Q: What does PBE give for ordered In₀.₅Al₀.₅P₀.₅As₀.₅ (P3m1, No. 156) (+1.5% uniaxial strain along [11-20])?
A: The minimum optical phonon frequency ω_min at the Γ point (imaginary modes negative) is 67.29 cm⁻¹.

Q: What does PBE+D3(BJ) give for 3R-MoSe₂ (R3m, No. 160) (+1.5% biaxial strain in the (0001) plane, other dimensions held)?
A: The orientationally averaged effective hole mass (harmonic average) is 0.820 mₑ, the E_strained − E_unstrained is 5.829 meV per atom and the mean in-plane stress σ_∥ (positive = tensile) is 3.232 GPa.
Experimentally, MoSe2 (P63/mmc) has a hole mass of 0.6 m_e (monolayer, 80 K, micro-ARPES).

Task: estimate the r2SCAN result for RuMo2Si6 (P-3m1) (at 1.5 GPa).
Answer: V/N 15.2 Å³/atom

Q: What does PBEsol give for TaZrSi₂ (R3̄m, No. 166) (remark: without LO-TO splitting)?
A: The ω_max(Γ) is 371 cm⁻¹.

Task: estimate the PBE0 result for ZrO₂ (C2/m, No. 12) (on the lattice of TiO2) (remark: doubtful: a control may not isolate what it is meant to, or may not be quite as described).
Answer: computed E_g 6.36 eV
In the lab, unstrained ZrO2 (phase not stated) shows a band gap of 5.8 eV.

Task: estimate the PBE result for InAlS₃ (R3c, No. 161) (+4.5% shear strain between [11-20] and [0001]).
Answer: computed E_g 1.38 eV

Task: estimate the TPSS result for Ru₅Ni (P6̄m2, No. 187).
Answer: density of states within about 0.2 eV of the Fermi energy 0.966 states/eV per atom

Task: estimate the LDA result for ordered TiNiGe₀.₅Si₀.₅ (P2₁/m, No. 11) (-1% biaxial strain in the (010) plane).
Answer: V/N 12.6 Å³/atom

Q: What does LDA give for ordered Li₃Cd₀.₅Zn₀.₅ (R3̄m, No. 166)?
A: The density of states within about 0.2 eV of the Fermi energy is 0.440 states/eV per atom.

Task: estimate the r2SCAN+D3(BJ) result for WSTe (P6̄m2, No. 187).
Answer: crystal density 8.898 g/cm^3, mean distance to the closest neighbouring atom 2.570 Å, unit-cell edge length a 3.334 Å, lattice parameter c 13.32 Å and mean distance d_avg of the 6 nearest atoms from the W site 2.570 Å

Task: estimate the WC result for Zr5Ge3 (P63/mcm) (+1% uniaxial strain along [0001]).
Answer: computed E_g 0.00 eV
Experimentally, unstrained Zr5Ge3 (P63/mcm) has a band gap of 0 eV (metallic, no gap).

Q: What does PBE0 give for TiGe2O6 (C222)?
A: The computed min. direct gap is 6.530 eV.

Q: What does PET-OMAD-S (machine-learned potential) give for HfSi₂CGe₂ (Cm, No. 8)?
A: The ΔH_f is 0.14 eV per atom.

Task: estimate the r2SCANh result for La₂AlLuO₆ (Pm, No. 6).
Answer: computed E_g 4.54 eV

Q: What does MACE-MPA-0 (machine-learned potential) give for NaLaHfZrO₆ (I4̄, No. 82)?
A: The ΔH_f is -3.35 eV per atom.

Task: estimate the HSE06@PBE result for ordered In₀.₅Ga₀.₅N (P4̄m2, No. 115).
Answer: computed min. direct gap 1.145 eV
Measurements on In0.5Ga0.5N (alloy, wurtzite, P63mc) find a band gap of 1.75 eV (film, 295 K, optical absorption).